- CaAl2Si2-type BaCd2As2 (P-3m1), (10-11) surface, 7.1 Å film: PBE mean nearest-neighbour distance 2.815 angstrom, slab thickness between the outermost nuclei 4.413 angstrom, minimum nearest-neighbour distance 2.668 angstrom
- demicheleite-(I) (bismuth thioiodide): r²SCAN+D3(BJ) cell parameter a 8.600 angstrom, b 4.173 angstrom, lattice constant c 10.39 angstrom; vs measured: a = 8.513, b = 4.176, c = 10.262 Å (powder X-ray diffraction, on the paper's own axes)
- monoclinic BaSrC4N4S4 (C2): PBEsol calculated density 2.736 g/cm3, mean nearest-neighbour distance 1.530 angstrom, cell parameter a 10.21 angstrom, b 6.607 angstrom, lattice constant c 8.228 angstrom, conventional-cell β 90.18 deg
- (100) monoclinic NaLaCd4P4 surface (P2/m), 7.0 Å slab: LDA (remark: doubtful: it includes the strain energy of another functional's geometry) surface formation energy 0.64 J/m2
- trigonal CdMgZn4Se6 (P3m1): LDA directionally averaged hole effective mass (harmonic mean) 0.334 m_e, Hill shear modulus 22.73 GPa, Young's modulus (Voigt–Reuss–Hill average) 60.97 GPa, stiffness matrix element C11 95.83 GPa, stiffness matrix element C12 49.29 GPa, stiffness matrix element C13 41.48 GPa
- monoclinic YGaSc4N6 (P2/m): PBE cell parameter a 5.584 angstrom, b 3.220 angstrom, lattice constant c 7.924 angstrom
- monoclinic WMo2Re2S10 (Cm): PBE+D3(BJ) average layer-to-layer distance 5.990 angstrom
- (0001) CrSi2-type tantalum digermanide surface, 6.7 Å slab: PBEsol DOS within ~0.2 eV of EF 0.939 states/eV per atom
- monoclinic Sn4SiGe3 (Pm): r2SCAN DOS within ~0.4 eV of EF 0.027 states/eV per atom
- rhombohedral moly disulfide, 2D slab, 3 layers thick: PBE+D3(BJ) (remark: doubtful) CBM depth below vacuum 4.16 eV; vs measured: MoS2 (P63/mmc): electron affinity = 4 eV
- Sc2TiSiO7 (Cm), (010) surface, 13.0 Å film: PBE CBM depth below vacuum 2.52 eV
- cubic TaFe (Pm-3m): WC total magnetic moment per atom 0.43 μB per atom